Simulation summary

When ordered Ga1.5Al0.5NAs (Cmm2, #35) is calculated with DFT (LDA), the V/N is 15.8 Å^3/atom.
We ran DFT-HSE06 on the copper tantalum antimonide CuTa2Sb3 (P-4m2, #115) and found that its softest optical mode frequency at q = 0 (negative if unstable) is 86.05 1/cm.
In the lab, unstrained Ca2CuO3 (Immm) shows a volume of 12.56 Å³/atom (diffraction). We ran DFT-r2SCAN on the calcium copper oxide Ca2CuO3 (Immm, #71) (ε_biax = +1% in the (100) plane) and found that its V/N is 12.6 Å^3/atom.
When CuAgIn2Se2Te2 (P1) (+1.5% shear strain between [010] and [100]) is calculated with DFT-PBEsol, the softest optical mode frequency at q = 0 (negative if unstable) is 40.09 1/cm.
We ran r2SCAN+SOC on Hf5TiS6 (P-62m) (+2% biaxial strain in the (0001) plane) and found that its electronic DOS in a window of about ±0.4 eV centered on the Fermi energy is 0.134 states/eV per atom, its strain energy is 11.45 meV atom⁻¹ and its average in-plane stress (tensile positive) is 5.351 GPa.
We ran DFT (LDA) on BaMgPd2Ag2 intermetallic (P-3m1, #164) and found that its electronic DOS in a window of about ±0.2 eV centered on the Fermi energy is 0.414 states/eV per atom.
We ran r2SCAN+D4 on ordered InAs0.75P0.25 (Pm-3m, #221) and found that its electronic DOS in a window of about ±0.4 eV centered on the Fermi energy is 0.483 states/eV per atom and its excess enthalpy over a mechanical mixture of Fm-3m InP and Fm-3m InAs is 8.492 meV atom⁻¹.
When CuPt4 intermetallic (I4/m, #87) (ε_biax = -1.6% in the (001) plane) is calculated with DFT-PBEsol (remark: without LO-TO splitting), the highest phonon wavenumber at q = 0 (without LO–TO splitting) is 197 1/cm.
When the zirconium copper palladium arsenide Zr4CuPdAs6 (I-42m, #121) is calculated with DFT-PBEsol, the transverse elastic wave velocity in the polycrystal is 2.544 km/s and the θ_D from elastic constants is 323.4 K.
When SbSAt (P21/m) is calculated with DFT-PBEsol, the V/N is 34.2 Å^3/atom.
We ran PET-MAD-S 1.6+D3(BJ) (machine-learned potential) on K2ThSnSe3S (Pm) and found that its transverse elastic wave velocity in the polycrystal is 2.236 km/s and its θ_D from elastic constants is 237.9 K.
When Sb3Se2 (R-3m, #166) (ε_biax = -2.4% in the (0001) plane) is calculated with DFT (LDA), the V/N is 26.1 Å^3/atom.
When the hafnium germanide Hf2Ge (I4/mcm, #140) is calculated with DFT (LDA), the heat of formation is -0.73 eV per atom.
When HfTiAl4 (F-43m) is calculated with MS-B86bl, the electronic DOS in a window of about ±0.2 eV centered on the Fermi energy is 0.362 states/eV per atom.
We ran DFT-r2SCAN on WRu2VC4 (Pmm2) and found that its electron-phonon mass enhancement parameter λ is 0.149 and its electronic MFP λ_e (T = 300 K) is 17.39 nm.
We ran OFR2 on TiTaZn4 intermetallic (P4/mmm, #123) and found that its electronic DOS in a window of about ±0.2 eV centered on the Fermi energy is 0.456 states/eV per atom.